Mg2SeTe in P4/mmm, +1.12% shear strain between [100] and [001] by MS2 → energy relative to the unstrained structure 0.340 meV per atom, τ 0.415 GPa
Zn2GeSeS3 in Cm by PBEsol+D3 → ΔHf -0.58 eV per atom
Ca2MoInN in P4/mmm by DFT-r2SCAN → D_calc 4.994 g/cm³, average nearest-neighbor distance ⟨dNN⟩ 2.455 Å, unit-cell edge length a 4.998 Å, c lattice constant 4.060 Å, average nearest-neighbor distance at the 2-coordinate Mo site 2.030 Å
hexagonal GaTe in P63/mmc, -2.4% uniaxial strain along [1-100] by SOGGA (remark: doubtful: the gap is so narrow that the bands may be crossed or inverted) → calculated bandgap 0.14 eV [observed: GaTe (P63/mmc): smallest direct gap 1.45 eV (film, optical transmission)]
MgScInGa in Pmmm by DFT-HSE06 → calculated bandgap 0.00 eV
Li3AgBr4 in I-42m by DD-r2SCANH → calculated bandgap 6.29 eV
HfZr2Co3Zn3In3 in Imm2, +1.5% biaxial strain in the (001) plane, other dimensions held by DFT-r2SCAN → lowest ω_opt(Γ) (< 0 if imaginary) 42.09 cm⁻¹
MgNbVO2F8 in Cm, +3.6% [100] uniaxial strain, lateral dimensions fixed by r2SCAN+rVV10 → calculated minimum vertical band gap 3.150 eV
Ta2NbRu in P4/mmm by DFT-PBEsol (remark: without LO-TO splitting) → highest phonon wavenumber at q = 0 (without LO–TO splitting) 254 cm⁻¹
CoBi2O6 in P-31m by DFT-PBEsol → degree of spin polarisation around EF -49.35 %
CuNO3 in R-3c by optB88-vdW → calculated minimum vertical band gap 0.409 eV
tetragonal PbTiO3 in P4mm by HISS → calculated bandgap 3.64 eV